First-principles data

Within r²SCAN, HgCd2S3 in P3m1, #156 is found to have a stiffness matrix element C33 of 92.16 GPa, a stiffness matrix element C44 of 13.95 GPa, a VRH Poisson's ratio of 0.376, a longitudinal sound velocity vl (polycrystalline) of 3.807 km s⁻¹, a transverse elastic wave velocity in the polycrystal of 1.697 km s⁻¹ and a Debye temperature from elastic wave velocities of 193.2 K. Rh2NiAl4 in R-3m was studied in r²SCAN, where its stiffness matrix element C33 equals 262.2 GPa, its stiffness matrix element C44 equals 76.68 GPa, its VRH Poisson's ratio equals 0.288, its longitudinal sound velocity vl (polycrystalline) equals 6.644 km s⁻¹, its transverse elastic wave velocity in the polycrystal equals 3.622 km s⁻¹ and its Debye temperature from elastic wave velocities equals 497.3 K. Within HSE, Zn5ZrSc4 in P4/mmm, #123 is found to have a stiffness matrix element C33 of 123.2 GPa, a stiffness matrix element C44 of 81.45 GPa, a VRH Poisson's ratio of 0.241, a longitudinal sound velocity vl (polycrystalline) of 5.392 km s⁻¹, a transverse elastic wave velocity in the polycrystal of 3.150 km s⁻¹ and a Debye temperature from elastic wave velocities of 391.3 K. Within GGA-PBEsol, RuZr6Si2 in P-62m, #189 is found to have a stiffness matrix element C33 of 149.8 GPa, a stiffness matrix element C44 of 69.68 GPa, a VRH Poisson's ratio of 0.331, a longitudinal sound velocity vl (polycrystalline) of 5.432 km s⁻¹, a transverse elastic wave velocity in the polycrystal of 2.733 km s⁻¹ and a Debye temperature from elastic wave velocities of 341.3 K. CaPbSeO6 in P312 was studied in r²SCAN, where its stiffness matrix element C33 equals 112.5 GPa, its stiffness matrix element C44 equals 41.45 GPa, its VRH Poisson's ratio equals 0.299, its longitudinal sound velocity vl (polycrystalline) equals 5.321 km s⁻¹, its transverse elastic wave velocity in the polycrystal equals 2.850 km s⁻¹ and its Debye temperature from elastic wave velocities equals 400.4 K. Within r²SCAN, Mo3Hf4 in R-3m, #166 (on the lattice of Nb4Mo3) is found to have a stiffness matrix element C33 of 257.1 GPa, a stiffness matrix element C44 of 55.42 GPa, a VRH Poisson's ratio of 0.394, a longitudinal sound velocity vl (polycrystalline) of 4.497 km s⁻¹, a transverse elastic wave velocity in the polycrystal of 1.880 km s⁻¹ and a Debye temperature from elastic wave velocities of 247.2 K. Within LDA, LuBaTe2F in P4/mmm, #123 is found to have a stiffness matrix element C33 of 160.1 GPa, a stiffness matrix element C44 of 20.30 GPa, a VRH Poisson's ratio of 0.262, a longitudinal sound velocity vl (polycrystalline) of 3.859 km s⁻¹, a transverse elastic wave velocity in the polycrystal of 2.191 km s⁻¹ and a Debye temperature from elastic wave velocities of 237.1 K. Within GGA-PBEsol, AlIn4P3Sb2 in I-4m2, #119 is found to have a stiffness matrix element C33 of 81.59 GPa, a stiffness matrix element C44 of 35.96 GPa, a VRH Poisson's ratio of 0.290, an empirically estimated Vickers hardness of 4.271 GPa, a longitudinal sound velocity vl (polycrystalline) of 4.416 km s⁻¹ and a transverse elastic wave velocity in the polycrystal of 2.401 km s⁻¹. Within GGA-PBEsol, Y3Si2C2 in I4/mmm, #139 is found to have a stiffness matrix element C33 of 207.0 GPa, a stiffness matrix element C44 of 34.64 GPa, a VRH Poisson's ratio of 0.289, a longitudinal sound velocity vl (polycrystalline) of 5.985 km s⁻¹, a transverse elastic wave velocity in the polycrystal of 3.262 km s⁻¹ and a Debye temperature from elastic wave velocities of 418.3 K. Ir7Ni2 in P-31m (on the lattice of Co7Ni2) was studied in GGA-PBEsol, where its stiffness matrix element C33 equals 1734 GPa, its stiffness matrix element C44 equals 350.1 GPa, its VRH Poisson's ratio equals 0.321, its longitudinal sound velocity vl (polycrystalline) equals 7.864 km s⁻¹, its transverse elastic wave velocity in the polycrystal equals 4.041 km s⁻¹ and its Debye temperature from elastic wave velocities equals 617.3 K. Pd5CoSi3 in I-4m2, #119 was studied in r²SCAN, where its stiffness matrix element C33 equals 293.1 GPa, its stiffness matrix element C44 equals 49.59 GPa, its VRH Poisson's ratio equals 0.351, its longitudinal sound velocity vl (polycrystalline) equals 5.536 km s⁻¹, its transverse elastic wave velocity in the polycrystal equals 2.651 km s⁻¹ and its Debye temperature from elastic wave velocities equals 362.6 K. Co2MoW2Si4 in P3m1, #156 was studied in GGA-PBEsol, where its stiffness matrix element C33 equals 300.5 GPa, its stiffness matrix element C44 equals 69.81 GPa, its VRH Poisson's ratio equals 0.381, its longitudinal sound velocity vl (polycrystalline) equals 5.559 km s⁻¹, its transverse elastic wave velocity in the polycrystal equals 2.436 km s⁻¹ and its Debye temperature from elastic wave velocities equals 334.7 K. InMg2Rh3 in P4/mmm, #123 (on the lattice of Rh3Zn2In) was studied in GGA-PBEsol, where its stiffness matrix element C33 equals 289.8 GPa, its stiffness matrix element C44 equals 110.0 GPa, its VRH Poisson's ratio equals 0.298, its longitudinal sound velocity vl (polycrystalline) equals 5.855 km s⁻¹, its transverse elastic wave velocity in the polycrystal equals 3.140 km s⁻¹ and its Debye temperature from elastic wave velocities equals 431.7 K. Within r²SCAN, Sn2PdPt3Y2 in P3m1, #156 is found to have a stiffness matrix element C33 of 186.3 GPa, a stiffness matrix element C44 of 50.71 GPa, a VRH Poisson's ratio of 0.323, a longitudinal sound velocity vl (polycrystalline) of 4.250 km s⁻¹, a transverse elastic wave velocity in the polycrystal of 2.173 km s⁻¹ and a Debye temperature from elastic wave velocities of 266.3 K. MgCaRb2As2 in P-4m2, #115 was studied in HSE, where its stiffness matrix element C33 equals 35.87 GPa, its stiffness matrix element C44 equals 10.20 GPa, its VRH Poisson's ratio equals 0.253, its longitudinal sound velocity vl (polycrystalline) equals 3.660 km s⁻¹, its transverse elastic wave velocity in the polycrystal equals 2.104 km s⁻¹ and its Debye temperature from elastic wave velocities equals 219.5 K. Within HSE, Ni2PtCu5 in I4/mmm, #139 is found to have a stiffness matrix element C33 of 196.8 GPa, a stiffness matrix element C44 of 100.3 GPa, a VRH Poisson's ratio of 0.340, a longitudinal sound velocity vl (polycrystalline) of 4.731 km s⁻¹, a transverse elastic wave velocity in the polycrystal of 2.327 km s⁻¹ and a Debye temperature from elastic wave velocities of 340.0 K. Within GGA-PBEsol, NiPt2Mo3Si3 in P3m1, #156 is found to have a stiffness matrix element C33 of 280.5 GPa, a stiffness matrix element C44 of 40.26 GPa, a VRH Poisson's ratio of 0.434, a longitudinal sound velocity vl (polycrystalline) of 4.870 km s⁻¹, a transverse elastic wave velocity in the polycrystal of 1.667 km s⁻¹ and a Debye temperature from elastic wave velocities of 223.9 K. SnSi5C6 in P-4m2, #115 was studied in r²SCAN, where its stiffness matrix element C33 equals 369.5 GPa, its stiffness matrix element C44 equals 214.7 GPa, its VRH Poisson's ratio equals 0.175, its empirically estimated Vickers hardness equals 26.21 GPa, its longitudinal sound velocity vl (polycrystalline) equals 10.36 km s⁻¹ and its transverse elastic wave velocity in the polycrystal equals 6.504 km s⁻¹. TiS2 in P4_2/nmc, #137 was studied in rVV10, where its stiffness matrix element C33 equals 29.11 GPa, its stiffness matrix element C44 equals 7.58 GPa and its VRH Poisson's ratio equals 0.295. Within AM05, LiCoO2 in P63/mmc is found to have a stiffness matrix element C33 of 269.2 GPa, a stiffness matrix element C44 of 5.17 GPa and a VRH Poisson's ratio of 0.377. Measurements on LiCoO2 (R-3m) find a Poisson's ratio of 0.24 (pulse-echo ultrasound). Within HISS, ZnMgCaSi2 in I-4m2, #119 (on the lattice of CaAgZnSi2) is found to have a stiffness matrix element C33 of 180.6 GPa, a stiffness matrix element C44 of 52.14 GPa, a VRH Poisson's ratio of 0.246, a longitudinal sound velocity vl (polycrystalline) of 6.691 km s⁻¹, a transverse elastic wave velocity in the polycrystal of 3.885 km s⁻¹ and a Debye temperature from elastic wave velocities of 484.9 K. AlZnPd2Sr in I-4m2, #119 was studied in r²SCAN, where its stiffness matrix element C33 equals 107.8 GPa, its stiffness matrix element C44 equals 30.39 GPa, its VRH Poisson's ratio equals 0.370, its longitudinal sound velocity vl (polycrystalline) equals 4.072 km s⁻¹, its transverse elastic wave velocity in the polycrystal equals 1.850 km s⁻¹ and its Debye temperature from elastic wave velocities equals 228.8 K. Zr6SiAs2 in P-62m, #189 was studied in GGA-PBEsol, where its stiffness matrix element C33 equals 216.5 GPa, its stiffness matrix element C44 equals 84.05 GPa, its VRH Poisson's ratio equals 0.271, its longitudinal sound velocity vl (polycrystalline) equals 5.844 km s⁻¹, its transverse elastic wave velocity in the polycrystal equals 3.275 km s⁻¹ and its Debye temperature from elastic wave velocities equals 404.6 K. Within rev-vdW-DF2, ZrWSe2Te2 in P-3m1 is found to have a stiffness matrix element C33 of 47.17 GPa, a stiffness matrix element C44 of 22.82 GPa and a VRH Poisson's ratio of 0.235. Ir3MoTi4 in I4/mmm, #139 was studied in r²SCAN, where its stiffness matrix element C33 equals 411.9 GPa, its stiffness matrix element C44 equals 98.96 GPa, its VRH Poisson's ratio equals 0.347, its longitudinal sound velocity vl (polycrystalline) equals 5.304 km s⁻¹, its transverse elastic wave velocity in the polycrystal equals 2.567 km s⁻¹ and its Debye temperature from elastic wave velocities equals 348.9 K. Within GGA-PBEsol, BaCaTe2 in P4/mmm (on the lattice of BaSrTe2) is found to have a stiffness matrix element C33 of 65.51 GPa, a stiffness matrix element C44 of 13.33 GPa, a VRH Poisson's ratio of 0.234, a longitudinal sound velocity vl (polycrystalline) of 3.371 km s⁻¹, a transverse elastic wave velocity in the polycrystal of 1.987 km s⁻¹ and a Debye temperature from elastic wave velocities of 193.0 K. Within GGA-PBEsol, PtPdLaGe2 in I-4m2, #119 (on the lattice of CaPdPtGe2) is found to have a stiffness matrix element C33 of 211.7 GPa, a stiffness matrix element C44 of 57.64 GPa, a VRH Poisson's ratio of 0.370, a longitudinal sound velocity vl (polycrystalline) of 4.277 km s⁻¹, a transverse elastic wave velocity in the polycrystal of 1.944 km s⁻¹ and a Debye temperature from elastic wave velocities of 246.9 K. ZnAgZr in P-62m, #189 was studied in GGA-PBEsol, where its stiffness matrix element C33 equals 160.4 GPa, its stiffness matrix element C44 equals 44.88 GPa, its VRH Poisson's ratio equals 0.380, its longitudinal sound velocity vl (polycrystalline) equals 4.444 km s⁻¹, its transverse elastic wave velocity in the polycrystal equals 1.954 km s⁻¹ and its Debye temperature from elastic wave velocities equals 251.7 K. Within LDA, wurtzite CdS in P6_3mc, #186 is found to have a stiffness matrix element C33 of 115.4 GPa, a stiffness matrix element C44 of 14.85 GPa, a VRH Poisson's ratio of 0.395, a longitudinal sound velocity vl (polycrystalline) of 4.420 km s⁻¹, a transverse elastic wave velocity in the polycrystal of 1.843 km s⁻¹ and a Debye temperature from elastic wave velocities of 216.2 K. In experiments on it, the C33 is 94.8 GPa (greenockite, single crystal, 298 K, constant electric field), the C44 is 14.9 GPa, the Poisson's ratio is 0.38, the longitudinal speed of sound is 4.5 km/s (single crystal, 300 K, piezoelectrically active mode), the transverse speed of sound is 1800 m/s (hexagonal, class 6mm, piezoelectrically stiffened shear mode v4D) and the Debye temperature is 219.32 K (wurtzite, from elastic constants). Within GGA-PBEsol, NbNO5 in P4/nmm, #129 (remark: doubtful: two programs disagree under PBEsol) is found to have a stiffness matrix element C33 of 185.1 GPa. Within GGA-PBEsol, InAg4Ba2Ge3 in P-4m2, #115 (on the lattice of Ba2Ag4InSn3) is found to have a stiffness matrix element C33 of 53.97 GPa, a stiffness matrix element C44 of 23.04 GPa, a VRH Poisson's ratio of 0.265, a longitudinal sound velocity vl (polycrystalline) of 2.994 km s⁻¹, a transverse elastic wave velocity in the polycrystal of 1.693 km s⁻¹ and a Debye temperature from elastic wave velocities of 189.8 K. NbPt2Al5 in I4/mmm was studied in r²SCAN, where its stiffness matrix element C33 equals 240.2 GPa, its stiffness matrix element C44 equals 89.43 GPa, its VRH Poisson's ratio equals 0.291, its longitudinal sound velocity vl (polycrystalline) equals 5.370 km s⁻¹, its transverse elastic wave velocity in the polycrystal equals 2.915 km s⁻¹ and its Debye temperature from elastic wave velocities equals 389.9 K.